Calculated properties

Crystal & Space group & Case & expt. & Theory & Remark & Result \\
\hline
AuBa2Cu & P4/mmm, No. 123 & - & - & PET-MAD-S 1.6 (machine-learned potential) & - & isotropic shear modulus μ (Hill approximation) 17.89 GPa; Young's modulus (Voigt–Reuss–Hill average) 44.27 GPa; c11 51.49 GPa; c12 15.76 GPa; c13 16.25 GPa; c33 52.99 GPa \\
AlGa2P3 & C222, No. 21 & - & - & DD-RSH-CAM & - & calculated minimum direct band gap 2.362 eV \\
AlGa2N2Sb & Cm, No. 8 & - & - & r2SCAN & - & volume per atom 15.4 Å³ per atom \\
In2SSe & R3m, No. 160 & - & - & MACE-MPA-0 (machine-learned potential) & without LO-TO splitting & maximum zone-center phonon frequency (no LO-TO splitting) 226 cm^-1 \\
BiSSbTe2 & Cm, No. 8 & under uniaxial strain of +2% in the [010] direction, other dimensions fixed & - & PET-OMAD-S+D3(BJ) (machine-learned potential) & - & lowest zone-centre optic mode frequency (negative when imaginary) 35.98 cm^-1 \\
C2HfMoW & R3m, No. 160 & same cell size and shape as HfTiWC2 & - & r2SCAN & - & average distance from each atom to its closest neighbor 2.150 Å; ⟨dNN⟩ (Mo site, 6-fold coordination) 2.218 Å \\
MgMo2O4 & Fd-3m, No. 227 & - & - & WC & - & electronic DOS in a window of about ±0.4 eV centered on the Fermi energy 0.482 states/eV per atom \\
2H-Se2W & P63/mmc, No. 194 & - & volume = 20.15 Å³/atom (diffraction) & r2SCAN+rVV10 & - & volume per atom 20.7 Å³ per atom \\
ClCs2I3Mg & Immm, No. 71 & - & - & HSE06 & - & volume per atom 42.2 Å³ per atom \\
Co2PdPt5 & I4/mmm, No. 139 & - & - & HSE06 & - & electronic DOS in a window of about ±0.2 eV centered on the Fermi energy 0.481 states/eV per atom; DOS spin polarization near EF -14.35 %; maximum atom-resolved spin moment 2.512 μB \\
chalcopyrite P2SiZn & I-42d, No. 122 & [100] axis strained uniaxially by +1.6% & unstrained P2SiZn (I-42d): smallest direct gap = 2.96 eV (298 K) & PBEsol & - & calculated minimum direct band gap 1.100 eV \\
Al2F9Sc & P-3m1, No. 164 & - & - & RPA@r2SCAN & - & mixing enthalpy with respect to Pm-3m AlF3 and Pm-3m ScF3 7.169 meV/atom \\
Zn3CoN & P4/mmm & - & - & LDA & - & electronic DOS in a window of about ±0.4 eV centered on the Fermi energy 0.455 states/eV per atom; DOS spin polarization near EF -7.18 %; maximum atom-resolved spin moment 0.463 μB \\
MgMn2Sc3 & P4/mmm, No. 123 & - & - & PBEsol & without LO-TO splitting & maximum zone-center phonon frequency (no LO-TO splitting) 257 cm^-1 \\
CuHg3 & I4/mmm, No. 139 & - & - & PET-MAD-S 1.6 (machine-learned potential) & - & ΔEf 0.27 eV/atom \\
Al3CuNiPt & P3m1, No. 156 & - & - & MACE-MPA-0 (machine-learned potential) & - & bulk modulus B 159 GPa \\
Al3MoY2 & R-3m, No. 166 & same cell size and shape as Sc2MoAl3 & - & r2SCAN & - & electronic DOS in a window of about ±0.2 eV centered on the Fermi energy 0.658 states/eV per atom; free-carrier plasma energy averaged over all directions 3.546 eV; bare in-plane plasma frequency ωp,ab 3.491 eV; unscreened plasma frequency along c 3.653 eV; direction-averaged resistivity scaling figure of merit (ρ0λ) 16.10 10⁻¹⁶ Ω m²; in-plane ρλ product 16.92 10⁻¹⁶ Ω m² \\
HfRe3S6Te2 & P3m1, No. 156 & - & - & vdW-DF3-opt2 & - & electronic DOS in a window of about ±0.4 eV centered on the Fermi energy 0.703 states/eV per atom \\
Ca3MoO6 & R3, No. 146 & - & - & HSE06 & doubtful & directional harmonic mean hole mass ⟨1/mh*⟩⁻¹ 4.678 mₑ \\
Ga2Ir2MgY & P-3m1, No. 164 & (0001) in-plane biaxial strain of +2%, no out-of-plane cell relaxation & - & LDA+SOC & - & calculated Eg 0.00 eV \\
Ge3PbSi2Sn4 & R3m, No. 160 & - & - & r2SCAN & - & electronic DOS in a window of about ±0.4 eV centered on the Fermi energy 0.105 states/eV per atom; highest zone-center phonon frequency of the computed cell 335.6 cm^-1; mixing enthalpy with respect to R3m Sn4Ge3Si3 and R3m Sn4Ge3Pb3 34.98 meV/atom \\
AgSnZr6 & P-6m2, No. 187 & - & - & HSE06 & - & calculated Eg 0.00 eV \\
AgF2Na & P21/m, No. 11 & under uniaxial strain of +2% in the [100] direction, other dimensions fixed & - & r2SCAN+D3(BJ) & - & static εr 8.8 \\
Al4As4GaInN2 & Cm, No. 8 & - & - & PET-OMat-S (machine-learned potential) & - & longitudinal sound speed in the polycrystalline material 5.368 km s⁻¹; transverse sound velocity vt of the polycrystalline aggregate 2.905 km s⁻¹; Debye temperature from elastic wave velocities 355.7 K \\